- In₃AlN₂P₂ [#38]: MS1 computed electronic band gap 0.0 eV
- KRbSiF₂Cl₄ [#8]: HSE06 computed electronic band gap 5.9 eV
- scheelite-type CaMoO₄ [#88]: AM05 computed electronic band gap 3.4 eV [measured: band gap = 3.79 eV (tetragonal scheelite, powder, UV-vis diffuse reflectance)]
- HfSnO₄ [#119], +0.8% equibiaxial strain in (110): GLLB-SC computed electronic band gap 5.8 eV
- Heusler HfNi₂Al [#225]: HSE06 computed electronic band gap 0.0 eV [measured: band gap = 0 eV (Heusler, a metal, no gap)]
- CsRb2ReO4 [I-4], +1.6% biaxial strain in the (001) plane: HSE06 computed electronic band gap 3.3 eV
- Pd₃CuIn₂ [#123]: LAK computed electronic band gap 0.0 eV
- wurtzite ZnSe [P63mc], +2% biaxial strain in the (11-20) plane, other dimensions held: evGW0@r2SCAN computed electronic band gap 2.6 eV [measured: unstrained ZnSe (wurtzite, P63mc): band gap = 2.8 eV (0 K, direct)]
- Ge₃S₂SeTe₃ [#146]: HSE06 computed electronic band gap 0.0 eV
- α-Bi2O3 [P21/c], +0.8% biaxial strain in the (001) plane: B3LYP computed electronic band gap 3.8 eV [measured: unstrained Bi2O3 (P21/c): band gap = 2.8 eV (approximate)]
- SiSSe [#12]: r2SCAN-L computed electronic band gap 2.3 eV
- Cs2PdBr4 [I4/mmm]: HSE06 computed electronic band gap 3.0 eV
- Li2ZnSiTe4 [I-42m]: r2SCANh computed electronic band gap 1.9 eV
- Nb₃Mo₂Ru [#123], at the lattice parameters of V₃Mo₂Ru: PBEsol+DMFT computed electronic band gap 0.0 eV
- Mg₅S₃SeTe [#44], P = 2 GPa: LDA computed electronic band gap 1.9 eV
- V2MoCo9 [P-3m1]: r2SCAN+rVV10 computed electronic band gap 0.0 eV
- Ca6S5Se [C2/m], at 4 GPa: HSE06 computed electronic band gap 3.2 eV
- Co₆ZnGaSn₄ [#191]: PBEsol+DMFT computed electronic band gap 0.0 eV
- ZnIn2GeO6 [R-3], on the lattice of ZnIn2SiO6: HSE06 computed electronic band gap 3.4 eV
- MgHgZnS₃ [#8]: HSE06 computed electronic band gap 2.4 eV
- WSe₂ [#186]: HISS computed electronic band gap 1.6 eV [measured: WSe2 (P63/mmc): band gap = 1.2 eV (indirect)]
- MgZnO₂ [#115], uniaxially strained by -1% along [001]: HSE06 computed electronic band gap 3.7 eV [measured: Mg0.5Zn0.5O (alloy): band gap = 4.5 eV (film, metastable solid solution)]
- Sc6GaN7 [I4/mmm]: DD-RSH-CAM computed electronic band gap 1.2 eV
- ZnSiN₂ [#166], uniaxially strained by +0.5% along [0001]: DD-r2SCANH computed electronic band gap 4.0 eV
- NbIrCoAl [#216]: HSE06 (remark: doubtful) computed electronic band gap 0.5 eV
- Zr3Pt6Fe2Co [C2/m]: PBEsol+SOC computed electronic band gap 0.0 eV
- Bi2STeF2 [P3m1]: LDA computed electronic band gap 1.0 eV
- 3R-NbS₂: rVV10 computed electronic band gap 0.0 eV [measured: NbS2 (2H, P63/mmc): band gap = 0 eV (a metal, no gap)]
- Hf₂Sn₂PtS₁₀ [#164]: DD-r2SCANH computed electronic band gap 1.8 eV
- InGaAlAs₃ [#156]: r2SCAN0 computed electronic band gap 1.9 eV
- Pd₂Ni [#139]: PBEsol+DMFT computed electronic band gap 0.0 eV
- Cu10InSn [C2/m]: PBEsol (remark: doubtful: it relaxed to a cell whose proportions differ from the given one's by over 8%) computed electronic band gap 0.0 eV